Simulation summary

K2Li2SeTe (P4mm), uniaxial strain ∥ [110]: -2.4%
functional: r2SCAN+D3(BJ)
remark: without LO-TO splitting
highest optical phonon frequency at Γ: 366 cm-1

CdBe3S2Te2 (Pm)
functional: r2SCAN
remark: without LO-TO splitting
highest optical phonon frequency at Γ: 570 cm-1

Ca2SnGeSe4 (P2/m), under biaxial strain of -2.25% in the (001) plane
functional: PBEsol
remark: without LO-TO splitting
highest optical phonon frequency at Γ: 228 cm-1

Zr2CoGe (P21/m)
functional: r2SCAN
remark: without LO-TO splitting
highest optical phonon frequency at Γ: 237 cm-1

Ca2In2S5 (P-3m1), +1.6% (0001) biaxial strain, out-of-plane dimension fixed
functional: PET-MAD-S 1.6+D3(BJ) (machine-learned potential)
remark: without LO-TO splitting
highest optical phonon frequency at Γ: 397 cm-1

Ru3Al5 (P2/m)
functional: HSE06
remark: without LO-TO splitting
highest optical phonon frequency at Γ: 406 cm-1

MgCdTeS (Pm), strained +3.6% in shear between [001] and [010]
functional: PBEsol
remark: without LO-TO splitting
highest optical phonon frequency at Γ: 336 cm-1

Ca2MgTe3 (P-3m1)
functional: r2SCAN
remark: without LO-TO splitting
highest optical phonon frequency at Γ: 244 cm-1

B20 cobalt monosilicide
functional: r2SCAN
remark: without LO-TO splitting
highest optical phonon frequency at Γ: 446 cm-1
experiment: highest zone-centre phonon 420 cm⁻¹ (single crystal, infrared reflectivity)

Ba3SrAg4Te6 (Cm)
functional: PET-OMAD-S (machine-learned potential)
remark: without LO-TO splitting
highest optical phonon frequency at Γ: 141 cm-1

TaMn (Pm-3m)
functional: r2SCAN
remark: without LO-TO splitting
highest optical phonon frequency at Γ: 237 cm-1

NaTaN2 (R-3m)
functional: PBEsol
remark: without LO-TO splitting
highest optical phonon frequency at Γ: 664 cm-1